{"formula": "SnAsGe2", "sg": "Pmm2", "xc": "LDA", "density of electronic states g(E) within roughly 0.2 eV on either side of the Fermi level [states/eV per atom]": 0.380, "mean Fermi velocity ⟨vF⟩ [10⁵ m/s]": 9.822}
{"formula": "TaSiC2", "sg": "P3m1", "case": "ε_[0001] = -3.6%, uniaxial", "xc": "PBE", "density of electronic states g(E) within roughly 0.2 eV on either side of the Fermi level [states/eV per atom]": 0.219}
{"formula": "wurtzite gallium(III) antimonide", "xc": "PBE", "volumetric mass density [g/cm^3]": 5.327, "average nearest-neighbor distance [Å]": 2.684, "lattice parameter a [Å]": 4.373, "unit-cell parameter c [Å]": 7.210, "mean distance between the gallium site and the 4 closest atoms [Å]": 2.686, "lab value": "GaSb (cubic, F-43m): density = 5.61 g/cm³"}
{"formula": "CoFeRuSi", "sg": "F-43m", "xc": "r2SCAN", "net magnetic moment μ [μB per atom]": 1.25, "lab value": "saturation moment per atom = 1.2 μB (5 K, isothermal magnetisation)"}
{"formula": "gahnite (zinc aluminate)", "case": "under biaxial strain of -2.4% in the (001) plane", "xc": "PBEsol", "theoretical minimum direct band gap [eV]": 4.069}
{"formula": "W2Ta2Se7Te", "sg": "P1", "case": "ε_[001] = +2.4%, uniaxial", "xc": "r2SCAN+D3(BJ)", "longest Se–neighbour distance in the first coordination sphere [Å]": 2.613, "strain averaged over the two transverse directions [%]": -0.367}
{"formula": "SnFe2SrO6", "sg": "P4/mmm", "case": "under an applied pressure of 1.5 GPa", "xc": "PBE", "theoretical band gap [eV]": 0.00}
{"formula": "Ni10EuP2", "sg": "P4/nmm", "xc": "PBE+U", "net magnetic moment μ [μB per atom]": 0.49}
{"formula": "In3PAsSb", "sg": "P3m1", "xc": "PBEsol", "bulk modulus B [GPa]": 53}
{"formula": "PbSnO3 (lead metastannate)", "sg": "P4mm", "xc": "GW (G0W0 from PBE)", "theoretical minimum direct band gap [eV]": 3.997, "lab value": "PbSnO3 (Fd-3m): band gap = 2.8 eV (powder, UV-vis diffuse reflectance)"}
{"formula": "BiCl3 (bismuth(III) chloride)", "case": "2D sheet, +1.2% in-plane biaxial strain", "xc": "HSE06@PBE", "theoretical band gap [eV]": 4.25}
{"formula": "CdI2 (cadmium diiodide)", "case": "2D sheet", "xc": "HSE06@PBE", "theoretical band gap [eV]": 3.36}
{"formula": "FeMoB2", "sg": "Pmc21", "xc": "PBEsol", "volumetric mass density [g/cm^3]": 7.895, "average nearest-neighbor distance [Å]": 1.987, "lattice parameter a [Å]": 2.974, "lattice parameter b [Å]": 4.328, "unit-cell parameter c [Å]": 5.668, "mean distance between the molybdenum site and the 7 closest atoms [Å]": 2.287}
{"formula": "Ba4Zr3SnO12", "sg": "P4/mmm", "xc": "PBEsol", "theoretical minimum direct band gap [eV]": 3.067}
{"formula": "AuYTl2Cl6", "sg": "Fm-3m", "xc": "PET-MAD-S 1.6 (machine-learned potential)", "lowest optical phonon frequency at Γ (imaginary shown as negative) [cm^-1]": -69.18}
{"formula": "Rb4HCl3", "sg": "Imma", "xc": "RPBE", "reciprocal of the direction-averaged inverse hole effective mass [mₑ]": 2.794}
{"formula": "Al2ScYAs4", "sg": "R-3m", "xc": "PET-OMAD-S (machine-learned potential)", "Hill-averaged shear modulus GH [GPa]": 44.06, "Hill-averaged Young's modulus [GPa]": 112.8, "C11 [GPa]": 147.9, "C12 [GPa]": 55.76, "C13 [GPa]": 55.97, "C33 [GPa]": 140.1}
{"formula": "L12 trinickel silicide", "case": "under biaxial strain of -1% in the (001) plane", "xc": "PBEsol", "volumetric mass density [g/cm^3]": 8.259, "average nearest-neighbor distance [Å]": 2.423, "distance from nickel to the closest atom in its first coordination shell [Å]": 2.423, "longest Ni–neighbour distance in the first coordination sphere [Å]": 2.448, "relative change in the (001) interplanar spacing [%]": 1.030, "lab value": "unstrained Ni3Si (Pm-3m): density = 7.91 g/cm³ (X-ray)"}
{"formula": "Zn3MgO4", "sg": "Pm", "case": "+1.5% shear deformation between [001] and [100]", "xc": "PBE0@PBE", "theoretical band gap [eV]": 3.85, "lab value": "Zn3MgO4 (alloy, P63mc): band gap = 3.83 eV (film, optical absorption)"}
{"formula": "Hf2Br3Cl3", "sg": "Cm", "xc": "PBE+D3(BJ)", "lattice parameter a [Å]": 6.037, "lattice parameter b [Å]": 10.92, "unit-cell parameter c [Å]": 6.365, "volumetric mass density [g/cm^3]": 5.564, "average nearest-neighbor distance [Å]": 2.537, "β (conventional cell) [degrees]": 90.40}
{"formula": "Mo2CrTi3N6", "sg": "P-6", "case": "under biaxial strain of -0.75% in the (0001) plane", "xc": "PBEsol", "net magnetic moment μ [μB per atom]": 0.03}
{"formula": "Pb6C5Ge", "sg": "P3m1", "xc": "rev-vdW-DF2", "volume per atom [Å^3/atom]": 20.9}
{"formula": "Ca3PH3", "sg": "Pm-3m", "case": "on the lattice of Ca3PF3", "xc": "r2SCAN", "theoretical minimum direct band gap [eV]": 3.092}
{"formula": "GaIn2N3", "sg": "P3m1", "xc": "MACE-MPA-0 (machine-learned potential)", "E_form [eV per atom]": -0.10}
{"formula": "AlGa2ScN4", "sg": "P3m1", "case": "under biaxial strain of +3.6% in the (0001) plane", "xc": "LDA", "theoretical minimum direct band gap [eV]": 1.964}
{"formula": "CsCl-type argentous fluoride", "case": "under biaxial strain of -1% in the (001) plane", "xc": "PBE", "remark": "doubtful", "density of electronic states g(E) within roughly 0.2 eV on either side of the Fermi level [states/eV per atom]": 0.116}
{"formula": "Nb2W", "sg": "P-3m1", "xc": "LDA", "remark": "without LO-TO splitting", "maximum zone-center phonon frequency (no LO-TO splitting) [cm^-1]": 226}
{"formula": "Ti3Sr2BaO9", "sg": "P4/mmm", "xc": "r2SCAN", "volume per atom [Å^3/atom]": 12.2}
{"formula": "MnFeNi6", "sg": "Cmmm", "case": "+3% biaxial strain in the (001) plane", "xc": "r2SCAN+rVV10", "net magnetic moment μ [μB per atom]": 1.36}
{"formula": "EuGe2-type CaSi2", "sg": "P-3m1", "xc": "PBE", "remark": "doubtful: differences from other cells or methods may come from unequal k-meshes, smearings or other settings; without LO-TO splitting", "maximum zone-center phonon frequency (no LO-TO splitting) [cm^-1]": 423, "lab value": "CaSi2 (layered Zintl phase, R-3m): highest zone-centre phonon = 415 cm⁻¹ (powder, Raman spectroscopy)"}
{"formula": "ThCoGa4", "sg": "Cmcm", "case": "-4.5% uniaxial strain along [001]", "xc": "PBEsol", "volume per atom [Å^3/atom]": 17.0}
{"formula": "Pd2YSb2", "sg": "P4/nmm", "xc": "LAK", "remark": "doubtful: it includes the strain energy of another functional's geometry", "E_form [eV per atom]": -0.63}